Simulation summary

HSE run on SnRh2Ba (P63/mmc), (10-10) in-plane biaxial strain of -2% finished: theoretical bandgap = 0.00 eV
optB88-vdW run on Bi2SnZn (Pmmn) finished: theoretical bandgap = 0.00 eV
HSE run on Al3Y2 (Cmcm) finished: theoretical bandgap = 0.00 eV
r²SCAN run on CrLi2Br4 (C2/m), (010) in-plane biaxial strain of +1.6% finished: conduction-band effective mass = 1.68 m_0
rev-vdW-DF2 run on IrSrGe3 (I4mm), +1.5% uniaxial strain parallel to [110] finished: DOS within ~0.2 eV of EF = 0.337 states/eV per atom
SevenNet-0 (machine-learned potential) run on Al4B2As5Sb (P3m1) finished: bulk modulus K = 69 GPa
PET-MAD-S 1.6+D3(BJ) (machine-learned potential) run on Bi6Se4S2Te3 (C2/m) finished: E_f = -0.37 eV per atom
TASK run on SnZnSSe (P3m1), +3% biaxial strain in the (0001) plane finished: hole effective mass (harmonic mean over directions) = 0.516 m_0
HSE run on MnLi2TeO6 (R3), parallel spins finished: theoretical bandgap = 2.89 eV
B3PW91 run on Cd2MgS2Se (I4mm) finished: theoretical bandgap = 1.33 eV
SCAN run on AlInTe2 (Cm) finished: conduction-band effective mass = 0.30 m_0
GGA-PBEsol run on InGeP (P3m1) finished: atomic volume = 24.6 Å³ per atom
PET-OMat-S (machine-learned potential) run on Hf8Ru3Pd (P4/mmm) finished: atomic volume = 18.8 Å³ per atom
evGW0@r²SCAN run on Rb2Si2Se5 (C2/c) finished: theoretical bandgap = 4.38 eV
r²SCAN run on LiGe2P3 (Imm2) finished: E_f = -0.22 eV per atom
r²SCAN run on Cu4PtCo2 (Imm2) finished: DOS within ~0.2 eV of EF = 0.607 states/eV per atom, degree of spin polarisation around EF = -53.64 %, maximum local spin moment = 2.075 Bohr magnetons
GGA-PBEsol run on ScPO4 (Cmcm) finished: lowest zone-centre optic mode frequency (negative when imaginary) = 135.6 cm-1, mean high-frequency relative permittivity = 3.477, isotropically averaged refractive index n(λ → ∞) = 1.865
HSE run on strontium oxide (P63/mmc) finished: theoretical minimum direct band gap = 4.521 eV, median of the optical transition energies = 10.52 eV; vs experiment: SrO (Fm-3m): smallest direct gap 5.79 eV (at X, at an unstated temperature, by optical measurements, on a single crystal)
GGA-PBEsol run on AgSbSn (R-3m) finished: 589 nm reflectivity = 83.63 %, index of refraction n for 589 nm light = 1.163, imaginary refractive index (589 nm) = 4.872, index of refraction n for 193 nm light = 0.671, imaginary refractive index (193 nm) = 1.954
HSE run on Hg5Se4Te (R3m) finished: theoretical bandgap = 0.00 eV
r²SCAN run on YSrF5 (Immm) finished: atomic volume = 19.7 Å³ per atom
HSE06+D3(BJ) run on C4H8N10O8 (P-1) (remark: doubtful) finished: hole effective mass (harmonic mean over directions) = 6.679 m_0
r²SCAN run on Pd5NiC2 (C2) finished: DOS within ~0.2 eV of EF = 0.420 states/eV per atom
r²SCAN run on Ni2PdPt2Fe3 (Pmmm) finished: DOS within ~0.2 eV of EF = 0.519 states/eV per atom, degree of spin polarisation around EF = -46.54 %, maximum local spin moment = 3.222 Bohr magnetons
rVV10 run on iron (Fm-3m), shear strain of +1.2% between the [001] and [110] directions finished: DOS within ~0.2 eV of EF = 1.484 states/eV per atom, average vF = 3.790 10⁵ m/s, degree of spin polarisation around EF = 3.38 %, maximum local spin moment = 0.891 Bohr magnetons, total energy per atom referenced to zero strain = 7.476 meV atom⁻¹, shearing stress = 2.378 GPa; vs experiment: unstrained Fe (γ, Fm-3m): ordered moment 0.7 μB (for Fe, neutron diffraction)
SCAN run on ScB3N4 (P-43m), P-43m-type ordering finished: strong-absorption onset (α = 10 μm⁻¹) = 4.054 eV, 589 nm reflectivity = 18.79 %, index of refraction n for 589 nm light = 2.530, imaginary refractive index (589 nm) = 0.000, index of refraction n for 193 nm light = 2.369, imaginary refractive index (193 nm) = 1.172
TM run on Ni3MgLi2H9 (P-3m1), (0001) in-plane biaxial strain of +3%, no out-of-plane cell relaxation finished: DOS within ~0.4 eV of EF = 0.150 states/eV per atom
GGA-PBEsol run on AlZnTi (P63/mmc) finished: DOS within ~0.2 eV of EF = 0.394 states/eV per atom, arithmetic mean of the Voigt and Reuss shear moduli = 88.58 GPa, E_VRH = 212.9 GPa, single-crystal elastic constant C11 = 239.0 GPa, single-crystal elastic constant C12 = 75.54 GPa, single-crystal elastic constant C13 = 58.18 GPa
GGA-PBEsol run on ReW3O12 (Cm) finished: E_f = -2.06 eV per atom
GGA-PBEsol run on MgTlSbBr6 (P-31m) (remark: doubtful: it relaxed to a cell whose proportions differ from the given one's by over 8%) finished: atomic volume = 34.6 Å³ per atom
r²SCAN+rVV10 run on Ga4NiCo2Y (R-3m) finished: atomic volume = 14.7 Å³ per atom
MACE-MPA-0 (machine-learned potential) run on SnHf4BN4 (I4/m) finished: atomic volume = 12.5 Å³ per atom